First-principles data

rorisite (CaFCl), (001) biaxial strain, ε∥ = +3%, ε⊥ = 0
functional: PET-OMat-S (machine-learned potential)
energy relative to the unstrained structure: 11.64 meV/atom
mean in-plane stress σ∥ (positive = tensile): 3.325 GPa

GaYN2 [P-4m2]
functional: PBEsol
static dielectric constant κ: 13.6

zinc-blende InP [F-43m], -2.4% uniaxial strain along [110]
functional: PBE+D3
harmonic average of the effective mass of holes over crystal directions: 0.122 m0
experiment: unstrained InP (F-43m): hole mass 0.4 m_e (averaged)

ZrRuPtSi2 [I-4m2]
functional: r²SCAN
formation energy from the elements: -0.93 eV/atom

calcite CaCO3 [R-3c], +1.5% uniaxial strain along [0001]
functional: PBEsol
average volume per atom: 12.3 Å³/atom
experiment: unstrained CaCO3 (R-3c): volume 12.27 Å³/atom (diffraction)

rhombohedral KNbO3 [R3m]
functional: PET-OMAD-S (machine-learned potential)
direction-averaged lattice contribution to the thermal conductivity at 300 K: 8.723 W m⁻¹ K⁻¹
basal-plane (⊥ c) lattice thermal conductivity at T = 300 K: 8.727 W m⁻¹ K⁻¹
c-axis lattice thermal conductivity at 300 K: 8.714 W m⁻¹ K⁻¹
isotopically pure lattice thermal conductivity κ_pure at 300 K, averaged over x, y and z: 8.770 W m⁻¹ K⁻¹
experiment: KNbO3 (orthorhombic, Amm2): thermal conductivity 4 W/(m K)

TiWAlC [P63mc]
functional: PBEsol
average volume per atom: 13.1 Å³/atom

stishovite (SiO2) [P42/mnm], -1% uniaxial strain along [100]
functional: PBEsol on HSE06 bands with spin–orbit coupling
directionally averaged electron mobility at 300 K: 371.9 cm²/Vs
μe along the stress axis at 300 K: 329.8 cm²/Vs
average electron mobility perpendicular to the stress at 300 K: 392.9 cm²/Vs
experiment: unstrained SiO2 (phase not stated): electron mobility 20 cm²/(V s) (300 K)

Li2CN2 [I4/mmm], -1% uniaxial strain along [001]
functional: PBEsol
compression modulus: 52 GPa

L12 Ni3Ge [Pm-3m], at 4 GPa
functional: r²SCAN
remark: doubtful
e-ph coupling constant: 0.116
300 K electron mean free path: 10.46 nm

zinc-blende GaP
functional: PBEsol
direction-averaged lattice contribution to the thermal conductivity at 300 K: 102.8 W m⁻¹ K⁻¹
isotopically pure lattice thermal conductivity κ_pure at 300 K, averaged over x, y and z: 115.2 W m⁻¹ K⁻¹
experiment: thermal conductivity 110 W/(m K) (298 K, undoped)

CdBeSSe [P3m1]
functional: PBEsol
mass per unit volume: 4.672 g/cc
mean NN distance: 2.233 Å
a-axis lattice constant: 3.843 Å
unit-cell parameter c: 6.460 Å
average Be-site bond length (4 nearest neighbors): 2.259 Å